[PBEsol] monoclinic ordered W₀.₇₅Mo₀.₂₅Si₂ [C2/m], -1.5% biaxial strain in the (001) plane: distance from molybdenum to the furthest atom in its first coordination sphere = 2.606 Å, out-of-plane strain normal to (001) = 0.572 %
[PBEsol] cubic Rh₃Zr [Pm3̄m], on the lattice of VRh3: lowest ω_opt(Γ) (< 0 if imaginary) = 203.9 cm-1
[PBEsol] HfTiCu2Ge2 [I4mm], +1.2% biaxial strain in the (110) plane: out-of-plane strain normal to (110) = -0.446 %
[LDA] Cd6S3Se2Te [Cm], -1% uniaxial strain along [100]: average volume per atom = 26.5 Å³ per atom
[PBE] orthorhombic Ge₂PbSi [Pmm2]: D(E) averaged from about 0.2 eV below to about 0.2 eV above EF = 0.073 states/eV per atom
[PBE] L12 AuPd₃: lowest ω_opt(Γ) (< 0 if imaginary) = 117.1 cm-1
[GW (G0W0@LDA)] hexagonal bismuth tellurochloride [P6₃mc], +2% biaxial strain in the (0001) plane, other dimensions held: calculated minimum direct band gap = 1.673 eV; vs experiment: unstrained BiTeCl (polar hexagonal layered, P63mc): band gap 0.7 eV (optical spectroscopy)
[PBE] orthorhombic AlCoTa₂ [Pmmm]: D(E) averaged from about 0.2 eV below to about 0.2 eV above EF = 0.862 states/eV per atom
[PBE] monoclinic CoNi₂Si₈W [P2/m]: average volume per atom = 14.1 Å³ per atom
[PBEsol] orthorhombic Cd₃SSe₂ [Imm2]: E_form = -0.58 eV per atom
[PBE] FeZnSSe [Cm], +2.4% biaxial strain in the (001) plane (remark: doubtful): D(E) averaged from about 0.4 eV below to about 0.4 eV above EF = 0.690 states/eV per atom
[PBEsol] rhombohedral ordered Ge₁.₅Si₁.₅N₄ [R3̄m]: harmonic mean of the directional hole effective masses = 0.833 m_e
[PET-MAD-S 1.6 (machine-learned potential)] double perovskite BYNO, -0.75% biaxial strain in the (001) plane: strain energy = 1.753 meV/atom, average in-plane stress (σxx + σyy)/2 (tensile > 0) = -2.494 GPa
[PBE] In2GeSiO7 [Cm], -1.5% biaxial strain in the (100) plane: lowest ω_opt(Γ) (< 0 if imaginary) = 92.63 cm-1
[PBE+D3(BJ)] rhombohedral B₅InN₆ [R32]: average volume per atom = 10.0 Å³ per atom
[PBEsol] trigonal GaP₂Y [P3m1]: average volume per atom = 25.1 Å³ per atom
[LDA] rhombohedral Ga₂N₅Sc₂Y [R3̄m], on the lattice of YSc2In2N5: calculated VBM–CBM gap = 0.96 eV
[r²SCAN+D3(BJ)] InBAs2 [R3m]: D(E) averaged from about 0.2 eV below to about 0.2 eV above EF = 0.051 states/eV per atom
[PET-OMat-S (machine-learned potential)] Ba4OBr6 [P63mc], -1.5% uniaxial strain along [0001]: average volume per atom = 34.9 Å³ per atom
[r2SCAN] trigonal C₄Mo₂SiTi [P3m1], P3m1 order with 40% unlike pairs: average volume per atom = 12.2 Å³ per atom
[PBEsol] monoclinic ordered Mg₀.₅Zn₀.₅O [C2/m]: static relative permittivity = 16.8
[PBE] trigonal CdCl₆Ge₂ [P3̄m1] (remark: doubtful): harmonic mean of the directional hole effective masses = 2.392 m_e
[PBE+D3(BJ)] trigonal AlGaLaSb₃ [P3m1], on the lattice of InGaAlSb3 (remark: doubtful): D(E) averaged from about 0.2 eV below to about 0.2 eV above EF = 0.029 states/eV per atom
[PBE+D3(BJ)] hexagonal close-packed silver, +1.5% biaxial strain in the (0001) plane: D(E) averaged from about 0.2 eV below to about 0.2 eV above EF = 0.290 states/eV per atom, mean magnitude of the group velocity on the Fermi surface = 12.96 10⁵ m/s, average in-plane stress (σxx + σyy)/2 (tensile > 0) = 2.714 GPa
[LAK] WSnS2Te2 [Imm2]: D(E) averaged from about 0.4 eV below to about 0.4 eV above EF = 0.321 states/eV per atom
[PBE+D3(BJ)] trigonal PbSSeZn [P3m1], +1.5% uniaxial strain along [1-100]: unit-cell parameter a = 3.957 Å, c-axis length = 15.14 Å, crystal density = 6.271 g/cm³, average nearest-neighbor distance ⟨dNN⟩ = 2.556 Å, minimum first-shell coordination distance d_min of Se = 2.763 Å, distance from selenium to the furthest atom in its first coordination sphere = 2.815 Å
[PBEsol] zinc-blende gallium antimonide, +2% biaxial strain in the (001) plane: average volume per atom = 29.1 Å³ per atom
[HSE06] rhombohedral ordered Sn₀.₅Ge₀.₅Te [R3̄m]: calculated minimum direct band gap = 0.368 eV
[GW (G0W0@LDA)] tetragonal lead titanate, +1.2% biaxial strain in the (100) plane: calculated VBM–CBM gap = 3.55 eV
[PBE] rhombohedral ordered PbZr₀.₅Hf₀.₅O₃ [R3m]: E_form = -2.53 eV per atom
[PBE] hexagonal CuRb₅Se₃ [P6̄2m]: C11 = 22.73 GPa, C12 = 16.72 GPa, C13 = 0.88 GPa, C33 = 22.86 GPa, C44 = -1.07 GPa
[PBEsol] rhombohedral scandium aluminate [R32], +1% uniaxial strain along [0001] (remark: doubtful): harmonic mean of the directional hole effective masses = 1.711 m_e